Calculated properties

crystal & space group & system & method & remark & result & observed \\
\hline
Hf$_{4}$Al$_{2}$CN & P$\bar{3}$m1 & neutral C on the N site (CN), supercell size: 32 atoms, reference: pure elements & PBE & - & defect formation enthalpy ΔH$_{f}$ 1.23 eV & - \\
tetragonal SrZrO3 & I4/mcm & - & rigid-ion Morse (force field) & - & average volume per atom 14.1 Å3/atom & SrZrO3 (Pnma): volume 13.79 Å³/atom (diffraction) \\
Cd$_{4}$MgZnSe$_{2}$Te$_{4}$ & P3m1 & - & AM05 & doubtful: it includes the strain energy of another functional's geometry & heat of formation -0.55 eV per atom & - \\
In$_{2}$GaSc$_{2}$AlN$_{6}$ & Cm & - & PBE & - & average volume per atom 13.7 Å3/atom & - \\
(110) cubic TiH$_{2}$ surface & - & film 4.7 angstroms in thickness & PBEsol & doubtful: it includes the strain energy of another functional's geometry & specific surface energy 1.85 J m⁻² & - \\
TaNb$_{2}$CN$_{2}$ & P3m1 & substitutional Pb on the Nb site (PbNb) (next to 3 C and 3 N), on 1 of 8 sublattice sites & SevenNet-0 (machine-learned potential) & - & ΔE$_{sub}$ 4.63 eV & - \\
(010) orthorhombic NiGe surface & Pnma & film 5.1 angstroms in thickness & PBEsol & - & specific surface energy 1.68 J m⁻² & - \\
Co$_{3}$Ru & Pm$\bar{3}$m & - & r2SCAN & - & mean density of states in a window of roughly ±0.4 eV centred on E$_{F}$ 0.840 states/eV per atom; degree of spin polarisation around E$_{F}$ -35.37 %; maximum spin magnetic moment on a single atom 1.933 Bohr magnetons & - \\